Formula; Space group; System; Method; Remark; Result; lab value
CdPbSe2; P4mm; -; DFT-LDA; -; "DOS within ~0.2 eV of EF 0.170 states/eV per atom; Fermi-surface average of vF 5.941 10⁵ m/s"; -
In; I4/mmm; -; r2SCAN+SOC; -; "DOS within ~0.2 eV of EF 0.410 states/eV per atom; Fermi-surface average of vF 15.88 10⁵ m/s"; -
ordered Zr0.5Ti0.5C; Pmmn; -; TPSS; -; DOS within ~0.2 eV of EF 0.151 states/eV per atom; -
Ta2Nb2AsP3; C2; -1% uniaxial strain along [100]; DFT (PBE); doubtful; DOS within ~0.2 eV of EF 0.107 states/eV per atom; -
AgNaO; P4/mmm; at 2.5 GPa; DFT (PBEsol); doubtful; DOS within ~0.2 eV of EF 0.072 states/eV per atom; -
EuGe2Zn2; I4/mmm; at 0.5 GPa; DFT (PBE); doubtful; "DOS within ~0.2 eV of EF 0.531 states/eV per atom; spin polarization around the Fermi energy 31.90 %"; -
AuCu3Ge4; P2/m; on the lattice of AuCu3Sn4; DFT (PBEsol); -; DOS within ~0.2 eV of EF 0.394 states/eV per atom; -
δ-AuSn; -; +2% uniaxial strain along [11-20], other dimensions held; DFT (PBEsol); -; "DOS within ~0.2 eV of EF 0.325 states/eV per atom; Fermi-surface average of vF 11.35 10⁵ m/s; strain-induced change in total energy 2.878 meV per atom; uniaxial tensile stress (negative in compression) 2.093 GPa"; -
AgCuO4; Amm2; -; DFT (PBEsol); -; DOS within ~0.2 eV of EF 0.714 states/eV per atom; -
CInV2; P6_3/mmc; -3% biaxial strain in the (0001) plane; DFT (r2SCAN); -; "DOS within ~0.2 eV of EF 0.621 states/eV per atom; strain-induced change in total energy 27.13 meV per atom; mean in-plane normal stress in the tension-positive convention -11.31 GPa"; -
VAlB4; Pmmm; on the lattice of TaAlB4; DFT (PBE); -; DOS within ~0.2 eV of EF 0.386 states/eV per atom; -
Se4SnV; P-3m1; on the lattice of VSnS4; DFT-LDA; -; "DOS within ~0.2 eV of EF 0.477 states/eV per atom; spin polarization around the Fermi energy 1.79 %; largest atomic spin magnetic moment 0.520 μ_B"; -
Si3C2Ge; I-4m2; -; DFT-LDA; -; DOS within ~0.2 eV of EF 0.186 states/eV per atom; -
GePd6Si2; P-62m; +1% biaxial strain in the (0001) plane; DFT (PBE); -; DOS within ~0.2 eV of EF 0.210 states/eV per atom; -
SrMgCuP2; P3m1; -; DFT (PBEsol); -; DOS within ~0.2 eV of EF 0.468 states/eV per atom; -
GaPb3; Fm-3m; -; revPBE; doubtful; "DOS within ~0.2 eV of EF 0.628 states/eV per atom; Fermi-surface average of vF 9.551 10⁵ m/s"; -
CoO4Sb; I-4m2; +1.6% biaxial strain in the (100) plane; DFT (PBEsol); -; "DOS within ~0.2 eV of EF 0.392 states/eV per atom; spin polarization around the Fermi energy -54.24 %; strain-induced change in total energy 5.973 meV per atom; mean in-plane normal stress in the tension-positive convention 4.731 GPa"; -
Mo3N4Zr; P2/m; -; RPBE; -; DOS within ~0.2 eV of EF 0.460 states/eV per atom; -
AgCu2Sn; Pm; +3.6% uniaxial strain along [001], other dimensions held; DFT (r2SCAN); -; "DOS within ~0.2 eV of EF 0.230 states/eV per atom; uniaxial tensile stress (negative in compression) 3.579 GPa"; -
BaH3In; Pm-3m; -; vdW-DF-cx; -; DOS within ~0.2 eV of EF 0.362 states/eV per atom; -
ZrTiSi4; F222; -; DFT-LDA; -; DOS within ~0.2 eV of EF 0.362 states/eV per atom; -
C15 V2Zr; -; +2.4% biaxial strain in the (001) plane; DFT (r2SCAN); -; "DOS within ~0.2 eV of EF 2.081 states/eV per atom; strain-induced change in total energy 2.318 meV per atom; mean in-plane normal stress in the tension-positive convention 0.886 GPa"; -
MoSe2Te2Ti; P-6m2; -1.6% biaxial strain in the (0001) plane; vdW-DF; -; DOS within ~0.2 eV of EF 0.602 states/eV per atom; -
RuNiCu; P3m1; on the lattice of CoNiCu; DFT (PBE); -; "DOS within ~0.2 eV of EF 1.074 states/eV per atom; Fermi-surface average of vF 3.193 10⁵ m/s"; -
C3NbWZr; P3m1; -; DFT (r2SCAN); -; DOS within ~0.2 eV of EF 0.344 states/eV per atom; -
CeLaTe6; -; atomically thin sheet; DFT (PBEsol); doubtful; "DOS within ~0.2 eV of EF 0.729 states/eV per atom; spin polarization around the Fermi energy 63.90 %; largest atomic spin magnetic moment 0.576 μ_B"; -
HfZr3N4; R-3m; -1.5% uniaxial strain along [0001]; AM05; -; DOS within ~0.2 eV of EF 0.291 states/eV per atom; -
HfPtSSe3; P3m1; -; PBEsol+D3(BJ)-ATM; -; DOS within ~0.2 eV of EF 0.168 states/eV per atom; -
D022 VPd3; I4/mmm; -; revTPSS; not the ground state; "DOS within ~0.2 eV of EF 0.785 states/eV per atom; Fermi-surface average of vF 3.093 10⁵ m/s; spin polarization around the Fermi energy 29.38 %; largest atomic spin magnetic moment 0.519 μ_B"; -
Cu; Fm-3m; -; DFT (PBEsol); -; "DOS within ~0.2 eV of EF 0.297 states/eV per atom; Fermi-surface average of vF 10.96 10⁵ m/s; Voigt–Reuss–Hill shear modulus 58.61 GPa; aggregate Young's modulus Y (VRH) 157.2 GPa; VRH Poisson's ratio 0.341; longitudinal wave velocity of the polycrystalline aggregate 5.111 km s⁻¹"; shear modulus = 45.5 GPa (polycrystal, 293 K), Young's modulus = 129.8 GPa (isotropic), Poisson's ratio = 0.35 (298 K), longitudinal speed of sound = 5.01 km/s (298 K)
C15 CaAl2; Fd-3m; at 1 GPa; DFT-LDA; -; DOS within ~0.2 eV of EF 0.474 states/eV per atom; -
AlAuLu2Se5; P3m1; -; DFT-LDA; -; DOS within ~0.2 eV of EF 0.166 states/eV per atom; -